* Fe6ZnP4 [Amm2]: r2SCAN + spin-orbit coupling net spin magnetization 0.53 T
* Mn2VAl [Fm-3m]: r2SCAN + spin-orbit coupling net spin magnetization 0.89 T; vs experiment: saturation moment per atom 0.475 μB (4.2 K, magnetisation)
* ZrCoNi4 [F-43m]: r2SCAN + spin-orbit coupling net spin magnetization 0.41 T
* Fe2Al [I4/mmm]: r2SCAN + spin-orbit coupling net spin magnetization 1.54 T
* CrPS [P213]: r2SCAN + spin-orbit coupling net spin magnetization 0.71 T
* CuCrVS4 [Imma]: r2SCAN + spin-orbit coupling net spin magnetization 0.40 T
* Sc2Co3Al [P63/mmc]: r2SCAN + spin-orbit coupling net spin magnetization 0.48 T
* NiRh7 [Fm-3m]: r2SCAN + spin-orbit coupling net spin magnetization 0.36 T
* TiMn2Ga4 [I4/mmm]: r2SCAN + spin-orbit coupling net spin magnetization 0.56 T
* Cs2KGdI6 [Fm-3m]: r2SCAN + spin-orbit coupling net spin magnetization 0.16 T
* CrPSe [P213]: r2SCAN + spin-orbit coupling net spin magnetization 0.65 T
* YFe4Al [F-43m]: r2SCAN + spin-orbit coupling net spin magnetization 1.22 T
* Mo3FePtN [P213]: r2SCAN + spin-orbit coupling net spin magnetization 0.40 T
* VFe2Pd [P4/mmm]: r2SCAN + spin-orbit coupling net spin magnetization 0.62 T
* Sc8MnAl2 [Immm]: r2SCAN + spin-orbit coupling net spin magnetization 0.09 T
* eta-W3Co3C: r2SCAN + spin-orbit coupling net spin magnetization 0.69 T
* GdY2N3 [P-3m1]: r2SCAN + spin-orbit coupling net spin magnetization 0.91 T
* MnFe3Al4 [P4/mmm]: r2SCAN + spin-orbit coupling net spin magnetization 0.06 T
* CuZnRuO4 [Imma]: r2SCAN + spin-orbit coupling net spin magnetization 0.30 T
* Rb3Gd(PO4)2 [P-3m1]: r2SCAN + spin-orbit coupling net spin magnetization 0.35 T
* Mn5Co24 [I-43m]: r2SCAN + spin-orbit coupling net spin magnetization 2.20 T
* TiFeCo2 [P4/mmm]: r2SCAN + spin-orbit coupling net spin magnetization 1.34 T
* Cs2KNiF6 [I4/mmm]: r2SCAN + spin-orbit coupling net spin magnetization 0.07 T
* pyrochlore Y2Mn2O7: r2SCAN + spin-orbit coupling net spin magnetization 0.57 T; vs experiment: saturation moment per atom 0.4818 μB (powder, 5 K, magnetization versus field)